DFT results

With PBE+D4, we obtain for trigonal InAl3N4 (No. 156) a reciprocal of the direction-averaged inverse hole effective mass of 0.708 m_e.

Calculations on Sn2SiGeO8 (Immm) with PBE yield a theoretical smallest direct gap of 1.124 eV.

With r2SCAN, we obtain for orthorhombic PtNiSi2 (No. 26) (under 10 GPa) (remark: without LO-TO splitting) a highest phonon wavenumber at q = 0 (without LO–TO splitting) of 435 cm^-1.

Experiment gives Pb2Rh (I4/mcm) a volume of 21.64 Å³/atom (diffraction). Calculations on tetragonal Pb2Rh (No. 140) with revTPSS yield a cell volume per atom of 21 Å3/atom.

With PBEsol, we obtain for NbAl2 (I4/mmm) (at 9 GPa) a density of electronic states g(E) within roughly 0.2 eV on either side of the Fermi level of 0.667 states/eV per atom and a mean magnitude of the group velocity on the Fermi surface of 4.735 10⁵ m/s.

With r2SCAN, we obtain for monoclinic Sc4InAlN6 (No. 12) (+2% strain along [001], no Poisson relaxation) a lowest optical phonon frequency at Γ (imaginary shown as negative) of 133.2 cm^-1, an average electronic part of the relative permittivity of 8.163 and a long-wavelength refractive index n_∞ averaged over polarisation directions of 2.857.

With PBE, we obtain for orthorhombic HfZr2MoO8 (No. 25) a largest single-site spin moment (m_max) of 1.686 μ_B.

With r2SCAN, we obtain for rhombohedral Sr3YSi8 (No. 155) an enthalpy of formation of -0.4 eV atom⁻¹.

With r2SCAN, we obtain for tetragonal VTiCN (No. 123) (+2% strain along [001], no Poisson relaxation) a theoretical VBM–CBM gap of 0.0 eV.

Calculations on an isolated sheet of TaVNb2S8 (in-plane ε_xx = ε_yy = -1.2%) with PBE yield a mean NN distance of 2.426 Å, a thickness between the outermost atoms of 3.130 Å, a distance from sulfur to the closest atom in its first coordination shell of 2.396 Å and a longest S–neighbour distance in the first coordination sphere of 2.478 Å.

Calculations on cubic Li2AgTl (No. 225) with PBEsol yield a density of electronic states g(E) within roughly 0.2 eV on either side of the Fermi level of 0.303 states/eV per atom and a mean magnitude of the group velocity on the Fermi surface of 10.96 10⁵ m/s.

With SCAN, we obtain for cubic AuAg (No. 221) a theoretical VBM–CBM gap of 0.0 eV.

Measurements on unstrained NiS (P63/mmc) find a volume of 13.60 Å³/atom (diffraction). With PET-OMat-S (machine-learned potential), we obtain for hexagonal nickel monosulfide (-0.75% [1-100] uniaxial strain) a cell volume per atom of 13 Å3/atom.

With r2SCAN, we obtain for Hf3Nb3C2N4 (C2/m) (C2/m order with 50% unlike pairs) an enthalpy of formation of -1.4 eV atom⁻¹.

With PBEsol, we obtain for orthorhombic MoW2 (No. 69) a density of electronic states g(E) within roughly 0.2 eV on either side of the Fermi level of 0.491 states/eV per atom and a Drude plasma energy ħω_p averaged over directions of 7.740 eV.

With PBEsol, we obtain for L12 Fe3Pt (+1% [001] uniaxial strain) a mass density of 12.19 g/cm3, a mean NN distance of 2.583 Å, a distance from platinum to the closest atom in its first coordination shell of 2.583 Å, a longest Pt–neighbour distance in the first coordination sphere of 2.601 Å and a ⟨ε_⊥⟩ of -0.385 %.